Calculated properties

1. tetragonal MnGaGe [P4/nmm], -2.4% [100] uniaxial strain, lateral dimensions fixed: PBEsol total magnetic moment per atom 0.6 μ_B/atom; vs measured: unstrained MnGaGe (P4/nmm): net moment = 0.553 μB/atom (at 4.2 K, from the saturation magnetisation)
2. ScS [P63/mmc]: PET-OMAD-S (machine-learned potential) B<sub>0</sub> 97 GPa
3. InGa3P3Sb [P3m1]: r2SCAN+SOC ΔH<sub>f</sub> -0.3 eV per atom
4. trigonal RbNaHgF<sub>6</sub> [P312]: HISS+SOC (remark: doubtful) calculated energy band gap 1.5 eV
5. monoclinic BaTeF<sub>6</sub> [C2/m]: r2SCAN (remark: without LO-TO splitting) maximum zone-center phonon frequency (no LO-TO splitting) 548 cm^-1
6. hexagonal K<sub>4</sub>Na<sub>2</sub>PSb [P-6m2]: PBEsol (remark: without LO-TO splitting) maximum zone-center phonon frequency (no LO-TO splitting) 177 cm^-1
7. triclinic Ag<sub>4</sub>Zn<sub>2</sub>Si<sub>2</sub>Se<sub>5</sub>S<sub>3</sub> [P1]: PBEsol cell volume per atom 22 Å³ per atom
8. tetragonal CsNa<sub>2</sub>TaS<sub>4</sub> [I-42m]: PBEsol B<sub>0</sub> 22 GPa
9. Sr2Pd2Ag [Immm], +0.75% shear strain between [010] and [100]: r2SCAN mean nearest-neighbour distance 2.908 Å, minimum first-shell distance around Ag 2.776 Å, maximum first-shell Ag–neighbour separation r<sub>max</sub> 2.787 Å
10. K2LiAgThO4 [Cm]: HSE06 mass per unit volume 5.324 g/cm^3, mean nearest-neighbour distance 2.197 Å, a-axis lattice constant 13.12 Å, cell parameter along the b axis 3.667 Å, cell parameter along the c axis 7.785 Å, conventional unit-cell parameter β 125.5 deg
11. orthorhombic RuB<sub>2</sub> [Pmmn], -1% biaxial strain parallel to (100): HSE06 lowest optical-branch frequency at the BZ center (negative for an imaginary mode) 150.1 cm^-1
12. KZn2InSe4 [I222]: HSE06 calculated minimum direct energy gap 2.347 eV, hole eff. mass (directional harmonic avg.) 0.789 mₑ
13. rhombohedral CdZn<sub>4</sub>SeTe<sub>4</sub> [R3m]: PET-OMat-S (machine-learned potential) lowest optical-branch frequency at the BZ center (negative for an imaginary mode) 24.93 cm^-1
14. rock-salt PbTe [Fm-3m]: DD-RSH-CAM calculated energy band gap 1.0 eV; vs measured: band gap = 0.31 eV (cubic, 298 K)
15. Sb4Se4BrCl3 [P3m1], -3.6% uniaxial strain along [1-100]: r2SCAN+D3(BJ) E(ε) − E(0) 5.167 meV atom⁻¹, axial stress under uniaxial loading (tensile positive) -1.433 GPa
16. rhombohedral Mg<sub>2</sub>Zn<sub>3</sub>STe<sub>4</sub> [R3m]: MACE-MPA-0 (machine-learned potential) cell volume per atom 29 Å³ per atom
17. cubic LiNbIrGa [F-43m]: r2SCAN cell volume per atom 14 Å³ per atom
18. hexagonal Rh [P6<sub>3</sub>/mmc]: vdW-DF2 cell volume per atom 15 Å³ per atom; vs measured: Rh (Fm-3m): volume = 13.75 Å³/atom (diffraction)
19. tetragonal BeZnGe<sub>2</sub>As<sub>4</sub> [I-4]: PBEsol ΔH<sub>f</sub> -0.1 eV per atom
20. spinel MgIn<sub>2</sub>Se<sub>4</sub>: r2SCAN0 cell volume per atom 26 Å³ per atom
21. trigonal CoNiCuAl<sub>2</sub> [P3m1]: HSE12s+SOC (remark: doubtful: this method may have relaxed the cell to another structure than the given one) cell volume per atom 14 Å³ per atom
22. BaRaPb2F8 [P4/mmm]: PBEsol CBM effective mass 0.51 mₑ
23. cubic Ca<sub>6</sub>SnS<sub>8</sub> [Fm-3m]: r2SCAN CBM effective mass 0.37 mₑ
24. Ca3Pb6BiSb2 [C2/m]: PET-OMat-S (machine-learned potential) ΔH<sub>f</sub> -0.4 eV per atom
25. cubic YAlF<sub>6</sub> [Fm-3m]: r2SCAN CBM effective mass 0.63 mₑ
26. orthorhombic BaSrCa<sub>2</sub>Sn<sub>2</sub> [Pmn2<sub>1</sub>]: r2SCAN (remark: without LO-TO splitting) maximum zone-center phonon frequency (no LO-TO splitting) 180 cm^-1
27. orthorhombic BaCaSi<sub>4</sub> [C222<sub>1</sub>]: r2SCAN mass per unit volume 3.418 g/cm^3, mean nearest-neighbour distance 2.658 Å, a-axis lattice constant 9.180 Å, cell parameter along the b axis 9.346 Å, cell parameter along the c axis 6.563 Å, average distance between Ba and its 8 nearest neighbours 3.345 Å
28. Hf2W2CN2 [Imm2]: r2SCAN calculated energy band gap 0.0 eV
29. orthorhombic KLaTi<sub>2</sub>O<sub>6</sub> [Imm2], cell parameters taken from KLaSn<sub>2</sub>O<sub>6</sub>: LC-ωPBE calculated minimum direct energy gap 9.484 eV
30. monoclinic Ta<sub>2</sub>TiGeSi<sub>5</sub> [C2]: PBEsol+DMFT long-time d-shell moment in the paramagnet (maximum over sites) 0.063 Bohr magnetons, largest instantaneous d-shell magnetic moment 1.629 Bohr magnetons, quasiparticle mass renormalization 1.035
31. tetragonal ScPtPd<sub>2</sub> [P4/mmm], at 15 GPa: rev-vdW-DF2 average DOS within approximately ±0.2 eV of the Fermi level 0.720 states/eV per atom, Fermi velocity averaged over the Fermi surface 3.713 10⁵ m/s
32. rhombohedral Mg<sub>2</sub>Cd<sub>3</sub>SeTe<sub>4</sub> [R3m]: PBEsol elastic Debye temperature θ<sub>D</sub> 170.9 K